Calculated properties

Compound	Space group	Theory	Energy of formation [eV per atom]	experiment
AuTl$_{2}$SbSe$_{4}$	I$\bar{4}$2m, No. 121	r2SCAN+rVV10	-0.20	-
WCrMn$_{3}$N$_{5}$	P2$_{1}$, No. 4	r2SCAN+rVV10	-0.59	-
YScNi4	F-43m	r2SCAN	-0.42	-
SnLi$_{4}$S$_{4}$	I222, No. 23	PBEsol	-1.06	-
Rh$_{3}$GdH$_{4}$	Pm$\bar{3}$n, No. 223	r2SCAN	-0.30	-
ordered Sn$_{0.5}$Ge$_{0.5}$Se	Pmc2$_{1}$, No. 26	PBE	-0.33	-
Co$_{4}$P	P$\bar{4}$2$_{1}$c, No. 114	r2SCAN	-0.06	-
Rh$_{7}$B$_{3}$	P6$_{3}$mc, No. 186	r2SCAN	-0.27	-
Pd$_{2}$Li$_{10}$O$_{7}$	I$\bar{4}$m2, No. 119	r2SCAN	-1.67	-
Al$_{8}$Cr	P6$_{3}$/mcm, No. 193	r2SCAN	-0.04	-
NaAgCrF6	C2/c	r2SCAN+U	-2.47	-
Fe$_{3}$Ti	Pm$\bar{3}$m, No. 221	r2SCAN	0.00	-
Tc$_{2}$Os$_{2}$Sr$_{3}$O$_{12}$	P$\bar{4}$, No. 81	r2SCAN	-2.04	-
LiNa$_{6}$Se$_{3}$F	P6$_{3}$mc, No. 186	r2SCAN	-1.50	-
TaHfYO$_{6}$	P312, No. 149	PBE	-3.27	-
CuF$_{4}$	Fdd2, No. 43	r2SCAN	-1.17	-
NbScLaNaO$_{6}$	C2/m, No. 12	r2SCAN	-3.31	-
InCaKAs$_{2}$	I$\bar{4}$m2, No. 119	HSEsol	-0.70	-
Lu$_{3}$H$_{2}$O$_{3}$F	Imm2, No. 44	r2SCAN+rVV10	-3.06	-
MnCoO$_{4}$	C2/c, No. 15	r2SCAN+U	-1.27	-
U$_{3}$Fe$_{2}$Fr$_{2}$O$_{13}$	R$\bar{3}$m, No. 166	r2SCAN+U	-2.62	-
CdPdGd	P$\bar{6}$2m, No. 189	PBE	-0.69	-
Au$_{3}$PdSb$_{2}$	R$\bar{3}$m, No. 166	r2SCAN	0.06	-
ReTiSr$_{2}$O$_{6}$	Fm$\bar{3}$m, No. 225	r2SCAN	-2.90	-
ThCs$_{2}$Cl$_{6}$	Fm$\bar{3}$m, No. 225	r2SCAN+rVV10	-2.54	ThCs2Cl6 (P-3m1): formation enthalpy -508.7 kcal/mol (298 K, solution calorimetry)
TiSiAs	Pnma, No. 62	r2SCAN+rVV10	-0.65	-
CaO$_{2}$H$_{2}$	Pca2$_{1}$, No. 29	r2SCAN+rVV10	-2.02	CaO2H2 (P-3m1): formation enthalpy -986.1 kJ/mol (298.15 K, assessed experimental reference value)
AgPtAsS2	Cmc21	r2SCAN+rVV10	-0.37	-
CsCdAs	P-6m2	HSEsol	-0.46	-
MoI$_{2}$Cl	Cmcm, No. 63	r2SCAN+U	-0.74	-
SnAgSe$_{2}$	R$\bar{3}$m, No. 166	PBE	-0.29	SnAgSe2 (cubic, Fm-3m): formation enthalpy -124.9 kJ/mol, or -0.3236 eV/atom (298 K, saturated solid solution based on SnAgSe2, extrapolated from 483-583 K, galvanic cell EMF)
beta-Zn$_{2}$BaP$_{2}$	-	LAK	-0.81	-